Formula, Space group, Case, Functional, Remark, Result, expt.
Cu2CdSnSSe3, "Cm, no. 8", +1% [010] uniaxial strain, LDA, -, cell volume per atom 22 Å³ per atom, -
SrNiRuGe2, "I-4m2, no. 119", biaxially strained by +1.5% in the (001) plane, HSE06, -, calculated electronic band gap 0.0 eV, -
TaCu5, P4/mmm, -, r2SCAN, -, resistivity ρ at 300 K 14 μΩ-cm, -
CuNi2Sn, "P4/mmm, no. 123", -, PBEsol, -, calculated electronic band gap 0.0 eV, -
Sr2SSe, "R-3m, no. 166", -, PBEsol on HSE06 bands with spin–orbit coupling, -, electron mobility averaged over all directions at room temperature 50.40 cm2/V·s; μ_e in the basal plane at room temperature 50.49 cm2/V·s; electron mobility parallel to c at room temperature 50.23 cm2/V·s, -
half-Heusler TiPdGe, -, -, PET-OMat-S (machine-learned potential), -, ΔE_f -0.6 eV per atom, -
Co2PtNiAlSi, I212121, -1.5% biaxial strain in the (100) plane, r2SCAN, -, frequency of the lowest Γ-point optical mode (negative values denote imaginary frequencies) 93.58 cm⁻¹, -
Hf2TaNbN4, P3m1, -, MACE-MPA-0 (machine-learned potential), -, cell volume per atom 11 Å³ per atom, -
AgInTe2, "R-3m, no. 166", cell parameters taken from AgBiTe2, LDA (VWN), -, mean Fermi speed 6.142 10⁵ m/s, -
rocksaline MgMoN2, -, -1% [0001] uniaxial strain, r²SCAN+SOC, -, calculated lowest direct band-gap energy E_dir 1.691 eV, -
Ir4Ni, "Immm, no. 71", -, rVV10, -, DOS near E_F (about ±0.2 eV) 1.154 states/eV per atom, -
V2MoW, Pmmm, -, HSEsol, -, cell volume per atom 14 Å³ per atom, -
hexagonal FeGe, -, -, HSEsol, -, net spin moment 1.3 Bohr magnetons per atom, FeGe (P213): net moment 0.5 μB/atom (on a bulk sample)
Ca2N2F, C2/c, on the lattice of Ba2N2F, r2SCAN, without LO-TO splitting, maximum zone-center phonon frequency (no LO-TO splitting) 1150 cm⁻¹, -
ZnHOF, "R3m, no. 160", initial space group R3m, r²SCAN+D3(BJ)-ATM, without LO-TO splitting, maximum zone-center phonon frequency (no LO-TO splitting) 3455 cm⁻¹, -
Zr3ScAu4, "I4mm, no. 107", -, rev-vdW-DF2, doubtful: it includes the strain energy of another functional's geometry, ΔE_f -0.6 eV per atom, -
Ba6In4AsP7, "P1, no. 1", -, r2SCAN, -, static dielectric constant 19, -
Sn2PbSiO8, "Cmmm, no. 65", cell parameters taken from Sn2GeSiO8, HSE06, -, calculated electronic band gap 3.2 eV, -
SrPb5Te6, "C2/m, no. 12", -, PBEsol, -, CBM effective mass 0.15 mₑ, -
ZnZrF6, "R-3, no. 148", "under uniaxial strain of +1.6% in the [0001] direction, other dimensions fixed", ωB97X, -, calculated electronic band gap 13.6 eV, -
MgCdS2, "R3m, no. 160", biaxially strained by +1.5% in the (0001) plane, HSE06+BSE, -, refractive index at 589 nm including excitonic effects 2.499, -
BeCdSn2As4, I-4, -, PBEsol, -, ΔE_f -0.1 eV per atom, -
Zr3TiP2Se4, "Pm, no. 6", -, LDA, doubtful: it includes the strain energy of another functional's geometry, ΔH_mix relative to Ti2PSe2 (R-3m) and Zr2PSe2 (R-3m) 16.99 meV/atom, -
ScPd2Ga, "P6_3/mmc, no. 194", -, HSE06, -, cell volume per atom 17 Å³ per atom, ScPd2Ga (Fm-3m): volume 15.97 Å³/atom (diffraction)
Ba3B2Ti3O12, P-62m, +1.6% biaxial strain in the (0001) plane, r2SCAN, -, strain energy per atom 5.292 meV/atom; mean in-plane normal stress in the tension-positive convention 3.978 GPa, -
AgAuCdGeTe4, I-4, -, GAM, -, ΔE_f -0.1 eV per atom, -
Mn3B4, "Immm, no. 71", -, WC, -, net spin moment 0.8 Bohr magnetons per atom, -
SrLi4P2, R-3m, -, r2SCAN, -, mass density 2.363 g cm⁻³; mean distance to the closest neighbouring atom 2.605 Å; lattice constant a 4.283 Å; mean radius of the first coordination shell around the lithium site 2.664 Å, -
Hg4Se2STe, Pm, -, Stillinger-Weber (force field), -, cell volume per atom 29 Å³ per atom, -
Mg2Cd3S2Te3, "Imm2, no. 44", -, PET-MAD-S 1.6+D3(BJ) (machine-learned potential), -, ΔE_f -0.9 eV per atom, -
Na2InSbI6, "R3, no. 146", -, DD-PBE0, -, calculated electronic band gap 2.2 eV, -
monoclinic AlNbO4, -, biaxially strained by +2% in the (001) plane, PBEsol, without LO-TO splitting, maximum zone-center phonon frequency (no LO-TO splitting) 918 cm⁻¹, -